Within HSE06@PBE, a 2D slab of AlIn₄GaTe₃Se₃ (in-plane ε_xx = ε_yy = +0.75%) is found to have a calculated minimum vertical band gap of 2.118 eV.

Within HSE06@PBE, hexagonal CdS (+2.25% shear, axes [11-20] and [0001]) is found to have a calculated minimum vertical band gap of 1.950 eV. As measured, unstrained CdS (P63mc) has a band gap of 2.4 eV (bulk).

Within GW (G0W0 from PBEsol), FeSeS (space group Pmn21) (+2.4% biaxial strain in the (100) plane) is found to have a calculated minimum vertical band gap of 0.959 eV.

Within PBE, Zr4HfO10 (space group R-3m) is found to have a calculated minimum vertical band gap of 3.813 eV.

Within PBE, CaMg₃H₈ (space group Immm) is found to have a calculated minimum vertical band gap of 3.387 eV.

YSc3InN5 (space group Cm) (+2.4% uniaxial strain along [010]) was studied in LDA, where its calculated minimum vertical band gap equals 1.208 eV.

Within GW (G0W0 from PBEsol), GeSiO4 (space group Cmmm) is found to have a calculated minimum vertical band gap of 5.571 eV.

cubic ZrO₂ was studied in HSE06@PBE, where its calculated minimum vertical band gap equals 5.740 eV. Measurements on ZrO2 (monoclinic, P21/c) find a smallest direct gap of 5.3 eV (electron energy loss spectroscopy).

Within PBEsol+U, CsAuF₂ (space group R-3m) is found to have a calculated minimum vertical band gap of 0.304 eV.

LiScO₂ (space group P6₃/mmc) was studied in LDA, where its calculated minimum vertical band gap equals 3.845 eV.

MgInAlO₄ (space group R3m) (ε = +2% along [1-100], all other strain components zero) was studied in PBEsol, where its calculated minimum vertical band gap equals 2.662 eV.

Within PBE0@PBE, La8N4O3Se3 (space group Pm) is found to have a calculated minimum vertical band gap of 3.110 eV.